We ran DFT-LDA on LiBiO₂ (#25) (at a (100) biaxial strain of +4.5%, indices referred to the ordered structure's axes) and found that its theoretical widest gap in the density of states around EF is 1.296 eV and its theoretical energy gap between occupied and unoccupied states is 1.296 eV. When the neutral point defect S_Se in Hg₃Zn₂CdS₃Se₃ (#157) (36 atoms per supercell) is calculated with PBE0, the theoretical widest gap in the density of states around EF is 1.980 eV and the theoretical energy gap between occupied and unoccupied states is 1.980 eV. We ran DFT (PBE) on the point defect Ga_Sc in h-scandium nitride (sublattice concentration 1/16) and found that its theoretical widest gap in the density of states around EF is 0.569 eV and its theoretical energy gap between occupied and unoccupied states is 0.569 eV. Experimentally, undoped ScN (Fm-3m) has a band gap of 0.9 eV. We ran DFT (PBE) on WMo₃S₃Se₅ (#156) and found that its theoretical widest gap in the density of states around EF is 0.334 eV and its theoretical energy gap between occupied and unoccupied states is 0.334 eV. We ran PBE0@PBE on Hf substituting for Y (site 1 of 2) in Y2TaNbO8 (C2) (1 in 4) and found that its theoretical widest gap in the density of states around EF is 3.835 eV, its theoretical energy gap between occupied and unoccupied states is 2.083 eV, its total magnetization of the cell is 1 Bohr magnetons and its maximum local spin moment is 0.639 Bohr magnetons. When Mg4ZnO5 (C2/m) is calculated with DFT (PBE), the theoretical widest gap in the density of states around EF is 3.518 eV and the theoretical energy gap between occupied and unoccupied states is 3.518 eV. We ran DFT (PBEsol) on the neutral point defect Seᵢ in CdZn₅Se₅Te (#8) (36 atoms per supercell) and found that its theoretical widest gap in the density of states around EF is 0.858 eV and its theoretical energy gap between occupied and unoccupied states is 0.858 eV. We ran DFT (PBE) on ScAlN2 (C2/m) and found that its theoretical widest gap in the density of states around EF is 0.812 eV and its theoretical energy gap between occupied and unoccupied states is 0.812 eV. We ran optB88-vdW on the point defect Se_S (site 1 of 4) in W₃MoS₈ (#25) (sublattice concentration 1/16) and found that its theoretical widest gap in the density of states around EF is 0.804 eV and its theoretical energy gap between occupied and unoccupied states is 0.804 eV. In experiments on Mo0.25W0.75S2 (alloy, P63/mmc), the optical gap is 1.9 eV (1 layer, reflectance contrast at room temperature). We ran rev-vdW-DF2 on Cl substituting for Se in WMoSe2Te2 (P-6m2) (1 in 8) and found that its theoretical widest gap in the density of states around EF is 0.331 eV and its theoretical energy gap between occupied and unoccupied states is 0.000 eV. We ran HSE06@PBE on cotunnite-type strontium hydride and found that its theoretical widest gap in the density of states around EF is 4.115 eV and its theoretical energy gap between occupied and unoccupied states is 4.115 eV. We ran PBE+D3(BJ) on HfZrS₃Se (#156) and found that its theoretical widest gap in the density of states around EF is 0.412 eV and its theoretical energy gap between occupied and unoccupied states is 0.412 eV. We ran HSE06@PBE on SnSi4C5 (R3m) and found that its theoretical widest gap in the density of states around EF is 1.665 eV and its theoretical energy gap between occupied and unoccupied states is 1.665 eV. We ran HSE06@PBE on Y₂CdSe₄ (#141) and found that its theoretical widest gap in the density of states around EF is 1.480 eV and its theoretical energy gap between occupied and unoccupied states is 1.480 eV. When the neutral point defect Hᵢ in InAu₇O₄ (#12) (36 atoms per supercell) is calculated with DFT (PBE), the theoretical widest gap in the density of states around EF is 0.473 eV and the theoretical energy gap between occupied and unoccupied states is 0.000 eV. When In₂Al₃As₅ (#5) is calculated with PBE0, the theoretical widest gap in the density of states around EF is 2.435 eV and the theoretical energy gap between occupied and unoccupied states is 2.435 eV. We ran DFT (PBE) on the point defect N_O (next to 1 Hf and 2 Ti) in hafnium titanate (#8) (12.5% N-doped) and found that its theoretical widest gap in the density of states around EF is 1.624 eV and its theoretical energy gap between occupied and unoccupied states is 0.495 eV. Experimentally, HfTiO4 (orthorhombic, Pbcn) has an optical gap of 3.42 eV (film, as deposited, indirect allowed transition, XPS Hf:Ti 0.48:0.52, optical absorption). When the neutral point defect V_N (site 1 of 6) in In₅GaN₆ (#156) (36 atoms per supercell) is calculated with DFT (PBE), the theoretical widest gap in the density of states around EF is 0.225 eV and the theoretical energy gap between occupied and unoccupied states is 0.000 eV. When P substituting for S in MoSSe (R3m) (under -3% of biaxial strain in the (0001) plane (on the ordered crystal's own axes), 1 in 12) is calculated with r²SCAN+D3(BJ)-ATM, the theoretical widest gap in the density of states around EF is 0.967 eV and the theoretical energy gap between occupied and unoccupied states is 0.000 eV. As measured, MoSSe (P3m1) has an optical gap of 1.78 eV (film, 1 layer, 0 K, photoluminescence of the neutral exciton). We ran DFT (r2SCAN) on the neutral point defect V_Ga in GaAl₃O₆ (#146) (40 atoms per supercell) and found that its theoretical widest gap in the density of states around EF is 4.702 eV and its theoretical energy gap between occupied and unoccupied states is 0.066 eV. As measured, GaAl3O6 (alloy, R-3c) has a band gap of 7.88 eV (film, XPS energy-loss onset). When Sn₃S₅Se (#156) is calculated with PBE0, the theoretical widest gap in the density of states around EF is 2.195 eV and the theoretical energy gap between occupied and unoccupied states is 2.195 eV. When the point defect F_O in Li₂PdO₂ (#71) (sublattice concentration 1/18) is calculated with DFT (r2SCAN), the theoretical widest gap in the density of states around EF is 0.501 eV and the theoretical energy gap between occupied and unoccupied states is 0.471 eV. We ran DFT (PBEsol) on Sc₂InAlO₆ (#146) and found that its theoretical widest gap in the density of states around EF is 3.824 eV and its theoretical energy gap between occupied and unoccupied states is 3.824 eV. When the point defect Si_As in KNa₂AsO₄ (#121) (sublattice concentration 1/4) is calculated with PBEsol0, the theoretical widest gap in the density of states around EF is 4.491 eV, the theoretical energy gap between occupied and unoccupied states is 0.000 eV, the total magnetization of the cell is 1 Bohr magnetons and the maximum local spin moment is 0.209 Bohr magnetons. When InGa₃Se₃S (#156) is calculated with optB88-vdW, the theoretical widest gap in the density of states around EF is 0.727 eV and the theoretical energy gap between occupied and unoccupied states is 0.727 eV. We ran DFT (r2SCAN) on the point defect Cd_Ga (site 4 of 4) in Ga₄Al₄P₃As₅ (#6) (sublattice concentration 1/8) and found that its theoretical widest gap in the density of states around EF is 1.416 eV and its theoretical energy gap between occupied and unoccupied states is 0.000 eV. We ran PBE0 on spinel cadmium indate (#227) and found that its theoretical widest gap in the density of states around EF is 3.239 eV and its theoretical energy gap between occupied and unoccupied states is 3.239 eV. When WO3 (P4/mmm) (under -0.5% of biaxial strain in the (001) plane) is calculated with DFT (PBEsol), the theoretical widest gap in the density of states around EF is 0.547 eV and the theoretical energy gap between occupied and unoccupied states is 0.547 eV. When unstrained WO3 (monoclinic, P21/c) is measured, the band gap is 2.61 eV (powder, UV-vis diffuse reflectance). We ran HSE06@PBE on the neutral point defect V_Ge (site 1 of 2) in GeSiO₄ (#9) (24 atoms per supercell) and found that its theoretical widest gap in the density of states around EF is 2.501 eV, its theoretical energy gap between occupied and unoccupied states is 1.243 eV, its total magnetization of the cell is 3.999 Bohr magnetons and its maximum local spin moment is 0.568 Bohr magnetons. We ran DFT-LDA on the point defect Sb_Bi in lithium bismuthide (#194) (sublattice concentration 1/6) and found that its theoretical widest gap in the density of states around EF is 0.295 eV and its theoretical energy gap between occupied and unoccupied states is 0.295 eV. As measured, undoped Li3Bi (Fm-3m) has a band gap of 0.7 eV (thermal gap). When InGa₂N₃ (#156) is calculated with DFT-LDA, the theoretical widest gap in the density of states around EF is 0.435 eV and the theoretical energy gap between occupied and unoccupied states is 0.435 eV. When Si₂GeN₄ (#11) is calculated with DFT (r2SCAN), the theoretical widest gap in the density of states around EF is 4.288 eV and the theoretical energy gap between occupied and unoccupied states is 4.288 eV.